Simulation summary

YTeBr [Pmmn]
functional: Boltzmann equation in r2SCAN+rVV10
proportion of κ_lat due to interband phonon tunnelling at room temperature (r2SCAN with vdW interactions): 1.78 %
anisotropy factor κ_lat(max)/κ_lat(min) at room temperature from the BTE with the r2SCAN meta-GGA: 6.75
r2SCAN BTE phonon thermal conductivity κph in the direction of poorest heat conduction at room temperature: 0.89 W/(m·K)
average frequency-normalised phonon broadening at room temperature from r2SCAN including dispersion interactions: 1.8 %
direction-averaged lattice contribution to the thermal conductivity at room temperature from Boltzmann transport theory at the r2SCAN level: 4.10 W/(m·K)

Li3TbTe3 [R-3]
functional: r²SCAN
high-frequency dielectric constant: 5.91
min. optical phonon freq. (Γ point): 54 1/cm
maximum zone-center phonon frequency with LO-TO splitting: 338 1/cm
mean polar phonon frequency: 120 1/cm

BiInSe3 [R3m]
functional: HSE06
theoretical bandgap energy: 1.22 eV
measured: BiInSe3 (alloy, R-3m): band gap = 0.85 eV (film, optical)

Ga2GeTe [I-42d]
functional: r²SCAN
phononic thermal conductivity κph parallel to the crystallographic a axis at room temperature from the BTE at the r2SCAN level: 10.12 W/(m·K)
κL along b at room temperature (r2SCAN, phonon BTE): 10.12 W/(m·K)
c-axis lattice thermal conductivity at room temperature from the Boltzmann transport equation with r2SCAN: 9.20 W/(m·K)
mean free path above which phonons carry half of the heat at room temperature (Boltzmann transport, r²SCAN): 91.9 nm
direction-averaged phonon thermal conductivity of the isotopically pure crystal at room temperature from the Boltzmann transport equation with r2SCAN: 10.10 W/(m·K)
r2SCAN BTE 4ph share of heat-carrying phonon scattering at room temperature: 10.0 %

FeBi2 [I4/mcm]
functional: r²SCAN
maximum magnetic moment on an individual atom: 2.98 μB
magnetisation μ0M: 0.00 T
absolute spin polarisation at the Fermi level: 0.00 %
energetic preference for ferromagnetism over the lowest-lying alternative ordering: -16 meV per magnetic atom

ZnAlPS [Pmm2]
functional: r²SCAN
net magnetic moment μ: 0.00 μB/atom

Hf5Si4 [P4_12_12], (1 0 1) facet
functional: r²SCAN
WF: 4.47 eV

Sr2PrSbO6 [P21/c]
functional: r²SCAN
V/N: 14.9 Å^3/atom

ordered Mg0.75Cd0.25S [P-43m]
functional: r2SCAN+rVV10
dh: 0.0 pC/N
maximum shear-mode piezoelectric charge coefficient: 11.1 pC/N
maximum thickness-shear electromechanical coupling coefficient k²: 5.74 %

Rh2TaGa [Fm-3m], (1 1 0) facet
functional: PBEsol
γ_surf: 1.66 J m-2

Tl2BiSbTe4 [P2/m], temperature: 900, carriers: holes, doping: 19
functional: phonons at Γ and the response to a field (r2SCAN+rVV10)
relative permittivity εr (static, AMSET input): 151.7
effective polar-mode energy Epo: 14 meV

Nd4NiMn3O12 [P-1]
functional: r2SCAN+U
remark: 4f moments left out
maximum magnetic moment on an individual atom: 3.36 μB
magnetisation μ0M: 0.65 T
energetic preference for ferromagnetism over the lowest-lying alternative ordering: 16 meV per magnetic atom

Sr2GeO4 [P-3m1], (11-21) facet
functional: r²SCAN
γ_surf: 0.86 J m-2

ordered Hf0.8Ti0.2C [I4/m]
functional: Ziman's formula (on r2SCAN's electron-phonon coupling, with PBEsol's spin-orbit correction)
temperature coefficient of the phonon-limited resistivity at room temperature (r2SCAN, with any spin-orbit correction): 0.492 % per K

Er2SI2 [R-3m]
functional: rev-vdW-DF2
V/N: 28.5 Å^3/atom

Y3PdAl3Si2 [P-62m], (10-10) surface
functional: r²SCAN
WF: 2.87 eV

HfIr2 [Cmmm], spin-orbit: if heavy
functional: the Boltzmann equation for a metal (on r2SCAN's electron-phonon coupling, with PBEsol's spin-orbit correction)
intrinsic (phonon-limited) resistivity ρe-ph at room temperature (r²SCAN plus SOC correction, if any): 17.74 uOhm cm
phonon-limited resistivity at room temperature along the most conductive direction (r2SCAN, with any spin-orbit correction): 14.02 uOhm cm
resistivity anisotropy ρ_max/ρ_min (r2SCAN, with any spin-orbit correction): 2.38
electron MFP at room temperature (r²SCAN, incl. SOC correction if any): 6.9 nm
electron transport relaxation time τtr at room temperature (Drude model, r2SCAN, incl. any SOC correction): 12.0 fs
electrical resistivity of a square nanowire 8 nm wide at room temperature (r2SCAN, with any SOC correction): 22.6 uOhm cm

AgHg2AlS4 [I-4]
functional: r2SCAN+rVV10
E_form: -0.54 eV per atom

Y2SiCl2 [R-3m]
functional: r2SCAN+D4
rigidity modulus: 16 GPa
Young modulus: 40 GPa

Mg4TiN4 [Cmcm], temperature: 300
functional: r²SCAN
phonon thermal conductivity κph in the direction where it is highest, from the Boltzmann equation with r2SCAN at room temperature: 15.45 W/(m·K)
direction-averaged phonon thermal conductivity of the isotopically pure crystal at room temperature from the Boltzmann transport equation with r2SCAN: 13.86 W/(m·K)
r2SCAN BTE 4ph share of heat-carrying phonon scattering at room temperature: 3.4 %
mean free path above which phonons carry half of the heat at room temperature (Boltzmann transport, r²SCAN): 56.9 nm
phononic thermal conductivity κph parallel to the crystallographic a axis at room temperature from the BTE at the r2SCAN level: 11.91 W/(m·K)
κL along b at room temperature (r2SCAN, phonon BTE): 13.52 W/(m·K)

ErFe2Co2B [Cmm2]
functional: r²SCAN
remark: 4f moments left out
net magnetic moment μ: 0.00 μB/atom

Pd12Te [R-3], (0001) facet
functional: PBEsol
WF: 5.22 eV

NiSnBr6 [P-31c]
functional: r2SCAN+rVV10
mass per unit volume: 4.83 g cm⁻³
formation energy with respect to competing phases: -6 meV/atom
atomisation energy per atom: 2.87 eV per atom

Ni3Pt2B2 [C2/m], (1 0 1) facet, no spin
functional: r²SCAN
WF: 5.24 eV